Simulation summary

Experimentally, unstrained SrCu2GeS4 (P32) has a volume of 20.81 Å³/atom (diffraction).
Q: What does PBEsol give for SrCu₂GeS₄ (space group P3₂21) (uniaxially strained by +3% along [112̄0])?
A: The average volume per atom is 20.3 Å³/atom.

Q: What does PBEsol give for Mn2Fe3Pt2Ni (space group Pmm2) (at 6 GPa) (remark: not the ground state; doubtful: it relaxed to a cell whose proportions differ from the given one's by over 8%)?
A: The average volume per atom is 11.6 Å³/atom.

Task: estimate the MACE-MPA-0 (machine-learned potential) result for FeCo₂Sn (space group P4/mmm) ((001) plane strained biaxially by -1.6%).
Answer: average volume per atom 13.2 Å³/atom

Q: What does r2SCAN give for ordered In₀.₈Al₀.₂P₀.₈As₀.₂ (space group R3m)?
A: The average volume per atom is 25.1 Å³/atom.

Task: estimate the HSE06 result for ordered Cs₀.₅K₀.₅ZnSb₀.₇₅P₀.₂₅ (space group Cm) (uniaxially strained by +2.4% along [001]).
Answer: average volume per atom 33.0 Å³/atom

Task: estimate the rev-vdW-DF2 result for ordered Mg₁.₅Zn₀.₅SnO₃ (space group P4mm) (under an applied pressure of 6 GPa).
Answer: average volume per atom 13.6 Å³/atom

Task: estimate the SevenNet-0 (machine-learned potential) result for LiTiHf2O6 (space group I4/m).
Answer: average volume per atom 10.5 Å³/atom

Experiment gives Mg3Nb6O11 (P-3m1) a volume of 11.80 Å³/atom (diffraction).
Q: What does MACE-MPA-0 (machine-learned potential) give for Mg₃Nb₆O₁₁ (space group P3̄m1)?
A: The average volume per atom is 12.3 Å³/atom.